DFT-r2SCAN run on Heusler GaNi₂V finished: average volume per atom = 11.8 Å³/atom; vs experiment: volume 12.23 Å³/atom (diffraction)
DFT-r2SCAN run on MgO₁₀P₂Ti₂ (P2₁/c) finished: average volume per atom = 11.6 Å³/atom
r2SCAN+rVV10 run on Cd₂HgSe₂Te (Cmc2₁) finished: average volume per atom = 30.5 Å³/atom
DFT-r2SCAN run on Sm2Ta3O8S2 (Pnnm) finished: average volume per atom = 14.2 Å³/atom
rev-vdW-DF2 run on As₂Sb₄Se₃ (P3̄m1) finished: average volume per atom = 26.1 Å³/atom
DFT-HSE06 run on Ba₃O₅V (I4/mcm) finished: average volume per atom = 17.4 Å³/atom
DFT-r2SCAN run on Co3Ru4 (R-3m) finished: average volume per atom = 13.3 Å³/atom
DFT-r2SCAN run on FeZn (P4/mmm) finished: average volume per atom = 12.5 Å³/atom